{"compound": "tetragonal BaTiO3", "space_group": "P4mm", "method": "PBEsol", "heat of formation [eV atom⁻¹]": -3.22, "observed": "formation enthalpy -1659.8 kJ/mol (298 K)"}
{"compound": "SiIn", "space_group": "P6_3mc, #186", "method": "PBE", "a-axis length [Å]": 4.063, "c [Å]": 7.672, "density [g/cc]": 4.327, "nearest-neighbor distance averaged over all atoms [Å]": 2.588}
{"compound": "La2CoTiO6", "space_group": "Fm-3m", "method": "PBEsol", "electronic density of states at the Fermi level N(EF) [states/eV per atom]": 0.213, "degree of spin polarisation around EF [%]": 99.99, "largest on-site spin moment [μ_B]": 0.859, "observed": "La2CoTiO6 (P21/c): ordered moment 2.88 μB (for Co, 1.5 K, neutron powder diffraction)"}
{"compound": "HgS", "space_group": "P63mc", "method": "r2SCAN0", "calculated lowest direct band-gap energy E_dir [eV]": 1.165, "observed": "HgS (P3121): band gap 2.1 eV (red form)"}
{"compound": "HfGeN2", "space_group": "P4/mmm, #123", "method": "SevenNet-0 (machine-learned potential)", "heat of formation [eV atom⁻¹]": -0.54}
{"compound": "EuAl2Si2", "space_group": "P-3m1, #164", "system": "+1% uniaxial strain along [0001]", "method": "r2SCAN", "remark": "doubtful", "density of states N(E) averaged over approximately EF ± 0.2 eV [states/eV per atom]": 0.515, "degree of spin polarisation around EF [%]": 78.09}
{"compound": "orthorhombic tridymite (SiO2)", "space_group": "C222_1, #20", "method": "HSE06@PBE", "calculated band gap [eV]": 7.34, "observed": "SiO2 (quartz, P3121): band gap 9.0 eV (approximate)"}
{"compound": "Sc2O3", "space_group": "Pna2_1, #33", "method": "PBEsol", "mean atomic volume [Å³ per atom]": 12.2, "observed": "Sc2O3 (Ia-3): volume 11.92 Å³/atom (diffraction)"}